DFT-PBEsol run on TiWTaC3 (space group #12) finished: crystal density = 12.00 g/cm³, average distance from each atom to its closest neighbor = 2.163 Å, lattice parameter a = 5.334 Å, unit-cell edge length b = 9.259 Å, c-axis lattice parameter = 5.333 Å, interaxial angle β in the conventional cell = 109.5 deg
PET-MAD-S 1.6+D3(BJ) (machine-learned potential) run on In2S3 (space group #166) finished: average volume per atom = 22.3 Å^3/atom; vs observed: In2S3 (R-3c): volume 21.83 Å³/atom (diffraction)
DFT (LDA) run on PtPdSi2 (space group #31), -2% uniaxial strain along [100] finished: maximum first-shell Pd–neighbour separation r_max = 2.883 Å, average Poisson strain = 0.736 %
GFN1-xTB (tight binding) run on PbSi2N4 (space group #6) finished: softest optical mode frequency at q = 0 (negative if unstable) = 54.51 cm-1
DFT-PBEsol run on SbGaSe2Te (space group #160) (remark: doubtful: it includes the strain energy of another functional's geometry) finished: E_form = -0.27 eV/atom
rev-vdW-DF2 run on MgSnO2 (space group #99) finished: crystal density = 4.046 g/cm³, average distance from each atom to its closest neighbor = 2.056 Å, lattice parameter a = 3.868 Å, c-axis lattice parameter = 4.800 Å, average distance from the Mg site to its 4 nearest neighbors = 2.000 Å
PET-OMat-S (machine-learned potential) run on Li7Ag2N3 (space group #166), +5.4% shear strain between [1-100] and [0001] finished: ΔE vs. the undeformed cell = 2.402 meV/atom, tangential stress = 1.220 GPa
DFT-PBE run on NiPt (space group #166), spins ferromagnetic finished: magnetization M = 0.50 μ_B/atom; vs observed: Ni0.5Pt0.5 (alloy, Fm-3m): saturation moment per atom 0.22 μB (average moment per atom)